Calculated properties

| Compound | Symmetry | System | Theory | Remark | Result | measured |
|---|---|---|---|---|---|---|
| MnTa2V3 | #166 | iron substitutional on vanadium (Fe_V), 1 in every 12 substituted | PBEsol | - | lattice constant a 4.942 Å; lattice constant c 11.90 Å; mean distance from the doped site to its 6 nearest neighbours 2.440 Å; change in volume per atom -1.095 % | - |
| AlAs3GaIn | #156 | (11-20) surface, 6.2 Å thin film | PBEsol | - | theoretical smallest direct gap 0.579 eV | - |
| Pb4S5Sn | #71 | lithium substitutional on lead (Li_Pb) (site 2 of 2), x_Li = 12.5% | PBE | - | theoretical gap between filled and empty levels 0.000 eV; theoretical widest gap near the Fermi level 0.285 eV | undoped Pb0.8Sn0.2S (alloy, Pnma): band gap = 1.22 eV (295 K, diffuse reflectance) |
| Se2W | #194 | -3% biaxial strain in the (0001) plane | HSE06@PBE | - | theoretical widest gap near the Fermi level 1.384 eV; theoretical gap between filled and empty levels 1.384 eV | unstrained Se2W (2H, P63/mmc): band gap = 1.2 eV |
| TaMoS3Se | P3m1 | As substituting for S (site 2 of 3), 8.33% As | r2SCAN+D3(BJ) | doubtful: the cells may differ in a second way, such as a distortion that only some of them made, so their differences needn't come from the stated change | density of states within about 0.4 eV of the Fermi level 0.410 states/eV per atom | - |
| rock-salt PbTe | Fm-3m | neutral O interstitial, 32-atom cell, Pb-rich | MACE-MPA-0 (machine-learned potential) | - | defect formation energy -0.8 eV | - |
| AuNb3 | #225 | - | r2SCAN | - | theoretical band gap 0.0 eV | AuNb3 (phase not stated): band gap = 0 eV (a metal, no gap) |
| MgPb4SSe5Sn | #6 | - | PET-OMAD-S (machine-learned potential) | - | shear modulus (Hill average) 23.86 GPa; Young's modulus (Hill average) 61.62 GPa; highest zone-centre vibration of the computed cell 204.1 cm⁻¹; energy of mixing from MgPb4SnS6 and MgPb4SnSe6 in the P2/m structure 2.265 meV/atom | - |
| Bi2O2S | #139 | (101) surface, 7.4 Å thin film | PBE | - | ionization energy 5.0 eV | - |
| AlInO6Sc2 | #8 | - | WC | doubtful: it includes the strain energy of another functional's geometry | energy of formation -2.9 eV/atom | - |
| BaSi | #63 | (001) surface, 16.4 Å thin film | PBE | doubtful: it includes the strain energy of another functional's geometry | surface energy 0.5 J/m2 | - |
| BiLi2NbO6 | #148 | (11-20) surface, 10.4 Å thin film | PBEsol | - | theoretical smallest direct gap 1.012 eV | - |
| IrPd | #166 | (11-20) surface, 8.2 Å thin film | PBEsol | - | surface energy 2.6 J/m2 | - |
| In4SSe3 | #156 | neutral selenium vacancy defect (Vac_Se) (site 2 of 3), 32-atom cell, μ_i = μ_i(pure element) | PBE+D3 | doubtful: it includes the strain energy of another functional's geometry | defect formation energy 2.2 eV | - |
| Al3B5GaN12Sc3 | #157 | - | MACE-MPA-0 (machine-learned potential) | doubtful: the cell and its end members may not have kept one structure | energy of mixing from ScGa2AlN4 and ScB2AlN4 in the P3m1 structure -5.738 meV/atom | - |
| Ga2NP | R3m | (11-20) surface, 5.3 Å film | r2SCAN | - | mean distance to the nearest neighbour 2.009 Å; distance between the film's outermost nuclei 4.328 Å; shortest distance between two atoms 1.862 Å | - |
| HfS4Sn | #88 | (110) surface, 4.4 Å thin film | PBE0@PBE | - | theoretical smallest direct gap 2.958 eV | - |
| AlAsIn3P3 | #39 | - | LDA | doubtful: it includes the strain energy of another functional's geometry | energy of formation -0.3 eV/atom | - |
| Pt5InP | P4/mmm | Zn substituting for In, 1 in 4 | PBEsol | - | density of states within about 0.4 eV of the Fermi level 0.249 states/eV per atom | - |
| Al5Ga | #12 | (100) surface, 6.0 Å thin film | PBEsol | - | mean distance to the nearest neighbour 2.798 Å; distance between the film's outermost nuclei 4.205 Å; shortest distance between two atoms 2.794 Å | - |
| Co2GeLa | #166 | (11-20) surface, 8.1 Å thin film | PBE | - | density of states within about 0.2 eV of the Fermi level 1.041 states/eV per atom | - |
| C4MoSi3 | #156 | antimony substitutional on silicon (Sb_Si) (site 3 of 3), 1 in every 12 substituted | r2SCAN | - | lattice constant a 3.116 Å; lattice constant c 10.74 Å; mean distance from the doped site to its 4 nearest neighbours 2.065 Å; change in volume per atom 2.611 % | - |
| Co2NiCu | C2/m | - | PBEsol | - | theoretical band gap 0.0 eV | - |
| AlCa4Li7 | #10 | - | PBEsol | - | density 1.277 g/cm³; mean distance to the nearest neighbour 3.092 Å; lattice constant a 6.067 Å; lattice constant b 5.867 Å; lattice constant c 8.618 Å; β of the conventional cell 91.74 ° | - |
| GaInS3 | #161 | - | PBE+D3 | - | volume 20 Å³/atom | - |
| W2S3Se | Cm | sheet, 2 layers | HSE06 | - | theoretical smallest direct gap 2.097 eV | - |
| Mo3S7SeV | #8 | neutral selenium antisite on the sulfur site (Se_S) (site 3 of 7), 24-atom cell, μ_i = μ_i(pure element) | PBE+D3(BJ) | - | defect formation energy 0.5 eV | - |
| O6ScSr2V | #87 | neutral oxygen vacancy defect (Va_O) (6-fold site), calculated in a cell of 30 atoms | PBEsol | - | mean outward shift of the defect site's first shell of neighbours 0.196 Å; largest shift of a host atom 0.471 Å | - |
| BaO6PbTi2 | #107 | neutral oxygen vacancy defect (Vac_O) (next to 1 Ti), 30-atom cell, μ_i = μ_i(pure element) | rev-vdW-DF2 | doubtful: it includes the strain energy of another functional's geometry | defect formation energy 5.2 eV | - |
| PdPtSi | #119 | copper substitutional on palladium (Cu_Pd), 1 in every 8 substituted | PBE | - | density of states within about 0.4 eV of the Fermi level 0.435 states/eV per atom | - |
| ThWB4 | Cmmm | Mo substituting for W, 1 in 4 | r2SCAN | - | lattice constant a 7.509 Å; lattice constant b 9.646 Å; lattice constant c 3.767 Å; mean distance from the doped site to its 11 nearest neighbours 2.449 Å; change in volume per atom 0.010 % | - |
| YNiC2 | Amm2 | - | PBEsol | - | density of states within about 0.4 eV of the Fermi level 0.312 states/eV per atom | - |